MoSbF (P-6m2) by rVV10 -> DOS within ~0.2 eV of EF 0.784 states/eV per atom, spin polarization ratio near the Fermi energy 45.13 %, maximum local spin moment 1.758 Bohr magnetons
Mo3N2 (R-3m, no. 166) by GGA-PBEsol -> DOS within ~0.2 eV of EF 0.723 states/eV per atom
BaLaNi2S6 (Fm-3m, no. 225), on the lattice of CaLaNi2S6 by r²SCAN -> DOS within ~0.2 eV of EF 0.589 states/eV per atom, maximum local spin moment 0.000 Bohr magnetons
LiDySe2 (R-3m, no. 166) by GGA-PBE -> DOS within ~0.2 eV of EF 3.513 states/eV per atom, average electron speed at the Fermi level 0.175 10⁵ m/s, spin polarization ratio near the Fermi energy -99.91 %, maximum local spin moment 4.812 Bohr magnetons
rutile-type CuF2 (P4_2/mnm, no. 136) by GGA-PBEsol -> DOS within ~0.2 eV of EF 0.420 states/eV per atom, spin polarization ratio near the Fermi energy -97.84 %, maximum local spin moment 0.732 Bohr magnetons; vs observed: CuF2 (P21/c): ordered moment = 0.75 μB (for Cu, at 1.9 K, by neutron diffraction, on a powder)
TiVC2 (P4/mmm, no. 123) by r²SCAN -> DOS within ~0.2 eV of EF 0.401 states/eV per atom, average electron speed at the Fermi level 4.656 10⁵ m/s
IrAl (Pm-3m), on the lattice of NiAl by r²SCAN -> DOS within ~0.2 eV of EF 0.162 states/eV per atom, average electron speed at the Fermi level 5.885 10⁵ m/s
FeSe (P4/nmm, no. 129), -1% biaxial strain in the (001) plane by LDA (remark: doubtful) -> DOS within ~0.2 eV of EF 0.773 states/eV per atom, average electron speed at the Fermi level 2.493 10⁵ m/s
WPtSe4 (P3m1, no. 156) by r2SCAN+rVV10 -> DOS within ~0.2 eV of EF 0.177 states/eV per atom
TiVZn6 (P4/mmm), +1% uniaxial strain along [110] by GGA-PBE -> DOS within ~0.2 eV of EF 0.668 states/eV per atom, strain energy per atom 0.604 meV atom⁻¹, longitudinal stress in uniaxial tension (+) or compression (−) 1.320 GPa
TaMoS4, sheet, -1.6% biaxial strain in its plane by WC -> DOS within ~0.2 eV of EF 0.474 states/eV per atom
Au2Zn (Fd-3m, no. 227), on the lattice of Au2Pb by WC -> DOS within ~0.2 eV of EF 0.311 states/eV per atom
LaPt2Si2 (P4/nmm, no. 129) by GGA-PBE -> DOS within ~0.2 eV of EF 0.523 states/eV per atom
InS (Fm-3m, no. 225) by GGA-PBEsol -> DOS within ~0.2 eV of EF 0.490 states/eV per atom, average electron speed at the Fermi level 7.774 10⁵ m/s
RhAl (R-3m) by GGA-PBE -> DOS within ~0.2 eV of EF 0.743 states/eV per atom, average electron speed at the Fermi level 5.028 10⁵ m/s, G_VRH 66.92 GPa, polycrystalline Young's modulus (Hill) 177.5 GPa, energy per atom referenced to the P3m1 structure -324.6 meV atom⁻¹, ν (Hill average) 0.326
Ag2SeP (R-3m, no. 166) by PBE+D3 -> DOS within ~0.2 eV of EF 0.520 states/eV per atom, average electron speed at the Fermi level 7.037 10⁵ m/s
Li3Cd (Fm-3m, no. 225), -1.5% uniaxial strain along [111] by LDA (remark: doubtful: the k-mesh, or the interpolation on it, may be too coarse) -> DOS within ~0.2 eV of EF 0.445 states/eV per atom, average electron speed at the Fermi level 7.745 10⁵ m/s
ordered Si0.5Ge0.25Sn0.25 (P3m1, no. 156), -4.5% biaxial strain in the (0001) plane, other dimensions held by GGA-PBEsol -> DOS within ~0.2 eV of EF 0.274 states/eV per atom, strain energy per atom 51.19 meV atom⁻¹, average of the two in-plane principal stresses (tension taken as positive) -8.292 GPa
FeCuZn4 (P6/mmm, no. 191) by PW91 -> DOS within ~0.2 eV of EF 0.534 states/eV per atom, spin polarization ratio near the Fermi energy -58.75 %, maximum local spin moment 2.402 Bohr magnetons
TiSe2, two-dimensional crystal, +1% biaxial strain in its plane by r²SCAN -> DOS within ~0.2 eV of EF 0.145 states/eV per atom, strain energy per atom 0.934 meV atom⁻¹, average in-plane stress σ2D (+ tensile, − compressive) 0.831 N/m
YMoPt2 (Amm2, no. 38) by LDA (remark: doubtful: the average over energy may be far from the value at the Fermi level itself, and can even change the other way) -> DOS within ~0.2 eV of EF 0.699 states/eV per atom, average electron speed at the Fermi level 2.707 10⁵ m/s
NbMoS3Se, sheet, -0.75% uniaxial strain along a shortest lattice vector by GGA-PBE -> DOS within ~0.2 eV of EF 0.476 states/eV per atom, strain energy per atom 0.590 meV atom⁻¹, uniaxial membrane stress (negative in compression) -0.794 N/m
AuGa2 (P4/mmm, no. 123) by GGA-PBE -> DOS within ~0.2 eV of EF 0.343 states/eV per atom
Co3Ge2 (P-6m2, no. 187), +1.5% uniaxial strain along [0001], other dimensions held by LDA -> DOS within ~0.2 eV of EF 1.086 states/eV per atom, spin polarization ratio near the Fermi energy -34.10 %, maximum local spin moment 0.596 Bohr magnetons